Experiment gives CsCaBr3 (Pm-3m) a = 5.69 Å. Experiment gives CsCaBr3 (Pm-3m) a density of 3.72 g/cm³ (Eu2+-doped).
Task: estimate the PBE result for cubic perovskite CsCaBr3 (Pm-3m, no. 221).
Answer: density ρ 3.564 g/cm³, average nearest-neighbor distance 3.125 Å, length of lattice vector a 5.772 Å and average nearest-neighbor distance at the 6-coordinate Ca site 2.886 Å

Measurements on unstrained AlN (2H, P63mc) find a band gap of 6.2 eV (300 K).
Q: What does HSE06@PBE give for wurtzite AlN ((0001) plane strained biaxially by +0.75%)?
A: The computed min. direct gap is 5.226 eV.

Q: What does RPBE give for a sheet of InI?
A: The ionisation energy is 4.69 eV.

Task: estimate the revPBE result for AlCoO3 (Pm-3m, no. 221).
Answer: total magnetic moment per atom 0.13 μB per atom

Q: What does HSE06 give for Sn2ZrTiO6 (P4mm)?
A: The computed min. direct gap is 3.177 eV.

Q: What does PBEsol give for SnSiO4 (P21/c) (+2.4% biaxial strain in the (001) plane)?
A: The mean atomic volume is 10.2 A^3/atom.

Q: What does rev-vdW-DF2 give for PbSiCSn (Pmm2, no. 25) (uniaxial [010] strain of -1%)?
A: The longest center-to-vertex distance in the Si coordination polyhedron is 1.834 Å and the average strain perpendicular to the loading direction is 0.144 %.

Task: estimate the PBEsol result for a nanosheet of SnCdTe2 (constrained to the SnGeTe2 lattice) (remark: doubtful).
Answer: vacuum work function 4.39 eV

Q: What does PBEsol give for InGa2P3 (P3m1, no. 156) (remark: without LO-TO splitting)?
A: The top zone-centre optical mode is 369 cm⁻¹.

Task: estimate the r2SCAN result for Pt5S4 (P21/c).
Answer: density ρ 12.06 g/cm³, average nearest-neighbor distance 2.357 Å, length of lattice vector a 6.434 Å, lattice parameter b 4.488 Å, cell length c 10.74 Å and angle β between the conventional lattice vectors a and c 101.6 degrees

Q: What does PBEsol give for Ge2Sn (P-3m1, no. 164)?
A: The mean atomic volume is 26.7 A^3/atom.

Task: estimate the PET-OMat-S (machine-learned potential) result for IrNiCu2Al4 (Pmmm, no. 47).
Answer: E_f -0.50 eV per atom

Q: What does MACE-MPA-0 (machine-learned potential) give for a nanosheet of Sb2Se2Te (in-plane strain: +3%, biaxial) (remark: without LO-TO splitting)?
A: The top zone-centre optical mode is 190 cm⁻¹.

Task: estimate the PBE result for a sheet of Pt2SSe3 (remark: doubtful).
Answer: conduction band minimum below the vacuum level 4.60 eV

Q: What does PBEsol give for Sr2SnZrO6 (P4/mmm, no. 123) (at a pressure of 9 GPa)?
A: The length of lattice vector a is 5.675 Å, the cell length c is 4.039 Å, the density ρ is 6.143 g/cm³, the average nearest-neighbor distance is 2.170 Å, the shortest O nearest-neighbour distance is 1.994 Å and the longest center-to-vertex distance in the O coordination polyhedron is 2.020 Å.

When unstrained CsMgCl3 (P63/mmc) is measured, the band gap is 8.5 eV.
Q: What does LDA give for hexagonal CsMgCl3 (-4.5% (0001) biaxial strain, out-of-plane dimension fixed)?
A: The computed min. direct gap is 5.678 eV.

Q: What does r²SCAN+D4 give for CuAu-ordered GaAlAs2 (uniaxial [100] strain of -1.5%)?
A: The effective mass of electrons is 0.16 m_0.

Q: What does PBE give for Pb2ZrTiO6 (Pmm2, no. 25) (Pm starting geometry) (remark: doubtful)?
A: The cell length c is 4.452 Å.

Q: What does PBE give for a nanosheet of BiSBr (in-plane strain: +0.75%, biaxial)?
A: The total energy per atom referenced to zero strain is 0.793 meV atom⁻¹ and the mean normal membrane stress (tension positive) is 0.430 N/m.

Q: What does PBEsol give for Sb2GaP3 (Imm2) (remark: without LO-TO splitting)?
A: The top zone-centre optical mode is 310 cm⁻¹.

Task: estimate the r2SCAN result for Li7Mg (P-6m2, no. 187) ((0001) plane strained biaxially by +2.4%).
Answer: average DOS within approximately ±0.2 eV of the Fermi level 0.458 states/eV per atom

Task: estimate the PW91 result for Zn2SSe (P3m1) (+2% biaxial strain in the (0001) plane, other dimensions held).
Answer: orientationally averaged effective hole mass (harmonic average) 0.335 m_0

Task: estimate the PBEsol result for NiCuSn2 (P-6m2).
Answer: average DOS within approximately ±0.2 eV of the Fermi level 0.374 states/eV per atom

Task: estimate the r2SCAN result for La2YAl3O9 (P4/mmm, no. 123) ((001) plane strained biaxially by +0.75%).
Answer: total energy per atom referenced to zero strain 1.518 meV atom⁻¹ and average of the two in-plane principal stresses (tension taken as positive) 3.014 GPa

Q: What does PBE give for In3GaP4 (P-43m) (+2.4% biaxial strain in the (111) plane, other dimensions held)?
A: The average nearest-neighbor distance is 2.509 Å, the shortest In nearest-neighbour distance is 2.591 Å and the longest center-to-vertex distance in the In coordination polyhedron is 2.616 Å.

Task: estimate the PW91 result for ZrW2N3 (I4/mmm).
Answer: average DOS within approximately ±0.2 eV of the Fermi level 0.498 states/eV per atom

Task: estimate the r²SCAN+rVV10 result for Sn2AsBr (Amm2, no. 38) (at a pressure of 1.5 GPa).
Answer: mean atomic volume 26.2 A^3/atom

Q: What does r2SCAN give for Ba2TiTaO6 (P4/mmm, no. 123)?
A: The density ρ is 7.466 g/cm³, the average nearest-neighbor distance is 2.173 Å, the length of lattice vector a is 4.051 Å, the cell length c is 8.127 Å and the average nearest-neighbor distance at the 12-coordinate Ba site is 2.869 Å.

Task: estimate the PBEsol result for RbHClF (Ima2, no. 46).
Answer: mean atomic volume 21.3 A^3/atom

Q: What does GFN1-xTB (tight binding) give for GeSi2 (C2/m) (+3% uniaxial strain along [100], other dimensions held) (remark: doubtful: the gap is so narrow that the bands may be crossed or inverted)?
A: The computed min. direct gap is 0.088 eV.

In the lab, PtGa2 (Fm-3m) shows a volume of 17.21 Å³/atom (diffraction).
Task: estimate the PBE result for fluorite-type PtGa2 (Fm-3m, no. 225).
Answer: mean atomic volume 18.1 A^3/atom

Task: estimate the PBEsol result for HfSnSi2O8 (Pm, no. 6).
Answer: mean atomic volume 10.0 A^3/atom